Computed values

Within r2SCAN+rVV10, Al$_2$TaSe$_4$ [#164] is found to have a volume of 23.0 Å3/atom. Within r2SCAN+D4, AuHg$_2$ [#63] is found to have a net magnetic moment μ of 0.00 μ_B/atom. A substitutional bromine impurity at the tellurium site in ordered Ga$_{0.5}$Al$_{1.5}$Te$_3$ [#1] was studied in the study of a defect in HSE06 (with r2SCAN+rVV10's lattice and size correction), where its Br donor level below the conduction band minimum (HSE06) equals 0.76 eV, its E$_A$ − E$_{VBM}$ of the defect (HSE06) equals 0.91 eV and its HSE06 ionization energy of the deepest defect level, measured from the nearer band edge equals 0.76 eV. A hydrogen interstitial in Ba$_3$SnTe$_4$ [#160] was studied in the study of a defect (r2SCAN, against HSE06's band edges), where its defect formation enthalpy at mid-gap E$_F$ under the growth conditions most favourable to the defect equals 1.52 eV. the (1$\bar{3}$1) CaHf$_{15}$O$_{31}$ surface [#1] was studied in r2SCAN, where its surface energy per unit area equals 1.39 J/m². Ga2Al4O9 [C2/c] was studied in HSE06, where its volume equals 8.8 Å3/atom. TlCdF3 [P4/nmm] was studied in HSE06, where its calculated bandgap energy equals 3.92 eV. Mn2TiN3 [P-3m1] was studied in r2SCAN, where its net magnetic moment μ equals 0.00 μ_B/atom. Within PBEsol, Mg$_2$Zr [#164] is found to have a modulus of rigidity (G) of 18 GPa and a tensile modulus of 48 GPa. Within r2SCAN, EuCo5 [P6/mmm] is found to have a K$_0$ of 126 GPa. Sn6Nb5Se16 [C2] was studied in r2SCAN+rVV10, where its net magnetic moment μ equals 0.00 μ_B/atom. A neutral oxygen-site vacancy in Co$_3$Sc$_2$Si$_3$O$_{12}$ [#230] (O-rich conditions) was studied in r2SCAN+U, where its defect formation energy equals 5.74 eV. A neutral germanium-site vacancy in Ba$_3$GeTe$_5$ [#140] (Ge-rich conditions) was studied in r2SCAN+rVV10, where its defect formation energy equals 1.42 eV. Within r2SCAN, Gd$_2$UO$_6$ [#164] is found to have a modulus of rigidity (G) of 76 GPa and a tensile modulus of 200 GPa. Co$_3$Ga$_4$ [#65] was studied in r2SCAN, where its mass per unit volume equals 8.59 g cm⁻³, its decomposition energy (negative if stable) equals 45 meV per atom, its atomisation energy per atom equals 3.80 eV/atom and its electronic density of states at the Fermi level N(E$_F$) equals 0.32 per eV per atom. wurtzite ZnO was studied in r2SCAN, where its calculated min. direct gap equals 1.23 eV. Measurements on ZnO (P63mc) find a band gap of 3.37 eV (powder, 10 K, photoluminescence).